Calculated properties

BLYP run on Fe2 Pt3 (Fdd2), (0 1 0)-oriented surface, t_film = 12.9 Å (remark: doubtful: the cells may differ in a second way, such as a distortion that only some of them made, so their differences needn't come from the stated change) finished: density of states within about 0.2 eV of the Fermi level = 0.869 states/eV per atom, spin polarisation near the Fermi level = -57.10 %, largest spin moment on one atom = 3.206 μB
r²SCAN run on Au3 Ni1 (P4/mmm), Li substitutional on Au (Li_Au) (next to 12 Au), substitution level 1/24 finished: density of states within about 0.4 eV of the Fermi level = 0.846 states/eV per atom
HSEsol run on Ga4 O8 Si1 (C2/m), (0 0 1)-oriented surface, t_film = 15.1 Å finished: electron affinity = 4.95 eV
PET-OMAD-S (machine-learned potential) run on P2 Sb1 Sn4 (R-3m), (11-20)-oriented surface, t_film = 10.2 Å finished: surface energy = 0.51 J/m²
GGA-PBEsol run on δ-Pd2Al3, Ni substitutional on Al (Ni_Al) (11-fold site), substitution level 1/27 finished: density of states within about 0.4 eV of the Fermi level = 0.295 states/eV per atom
WC run on 6H-perovskite Ba3LaRu2O9 finished: largest spin moment on one atom = 0.934 μB; vs measured: ordered moment 1.4 μB (6-layer polytype, for Ru, 1.6 K, neutron powder diffraction)
HSE run on Cu2 Ni1 Ti1 (P4/nmm), (1 0 0)-oriented surface, t_film = 9.2 Å finished: calculated band gap = 0.00 eV
SCAN run on Hf2MoWO10 (Pm) finished: formation energy = -2.78 eV per atom
DFT-LDA run on Ca1 Cu1 Te3 Y1 (P21/m), (0 1 0)-oriented surface, t_film = 8.4 Å finished: electron affinity = 3.75 eV
r²SCAN run on La1 Se1 Sn1 (I4/mmm), (1 0 0)-oriented surface, t_film = 8.4 Å finished: mean distance to the nearest neighbour = 2.943 Å, distance between the film's outermost nuclei = 7.206 Å, shortest distance between two atoms = 2.871 Å
HSE run on Mg2 Pd3 Sb1 (P-3m1), (11-20)-oriented surface, t_film = 6.8 Å finished: calculated band gap = 0.00 eV
MS-PBEl run on Co2 P2 Zr1 (P-3m1), (11-20)-oriented surface, t_film = 7.3 Å finished: work function = 4.20 eV
r²SCAN run on Co1 Pt1 (P-1) finished: magnetic moment = 1.21 μB per atom; vs measured: Co1 Pt1 (L1_0, P4/mmm): saturation moment per atom 0.95 μB (sample only partially ordered, neutron diffraction)
HSE run on Mo2RhPt (Pmm2) finished: density of states within about 0.4 eV of the Fermi level = 0.465 states/eV per atom
PET-MAD-S 1.6 (machine-learned potential) run on ordered Cd0.6Zn0.4Te (I-4m2) (remark: without LO-TO splitting) finished: highest zone-center phonon = 187 cm⁻¹
B3PW91 run on Cu2 O5 Sc2 Se2 Sr3 (I4/mmm), neutral Sc vacancy defect (Vac_Sc), 28-atom supercell (remark: doubtful: the moment doesn't fit the electron count, so bands are partly filled on this k-mesh) finished: calculated widest gap near the Fermi level = 2.551 eV, calculated gap between filled and empty levels = 0.000 eV, net spin moment of the cell = 1.5 μB, largest spin moment on one atom = 0.424 μB; vs measured: undoped Cu2 O5 Sc2 Se2 Sr3 (I4/mmm): band gap 2.9 eV
optB88-vdW run on NaLa2RuO6 (P21/c), Ca substituting for Na, 1 in 4 (remark: not the ground state; doubtful: it includes the strain energy of another functional's geometry) finished: substitution energy = -2.93 eV
r²SCAN+D3(BJ) run on 1T-NbS2 (P-3m1), Sb substitutional on Nb (Sb_Nb), substitution level 1/9 finished: density of states within about 0.4 eV of the Fermi level = 0.439 states/eV per atom
optB88-vdW run on Y2Rh3Cu (R-3m), Ni substituting for Cu, 1 in 4 finished: density of states within about 0.4 eV of the Fermi level = 0.744 states/eV per atom
GGA-PBEsol run on Ag1 Ga1 Sc1 (P-62m), (10-10)-oriented surface, t_film = 6.4 Å finished: work function = 3.95 eV
GGA-PBEsol run on orthorhombic WP2, Ag substitutional on W (Ag_W), Ag doping level: 12.5% finished: density of states within about 0.4 eV of the Fermi level = 0.270 states/eV per atom
r²SCAN+D3(BJ) run on MgMoF6 (C2/m) finished: largest spin moment on one atom = 1.261 μB
HSE run on HfZr2O (Pnna), neutral Zr interstitial, 32-atom cell finished: density of states within about 0.4 eV of the Fermi level = 0.419 states/eV per atom
HISS run on In1 Sb1 Te2 (R-3m), (10-10)-oriented surface, t_film = 7.7 Å (remark: doubtful: it includes the strain energy of another functional's geometry) finished: surface energy = 0.18 J/m²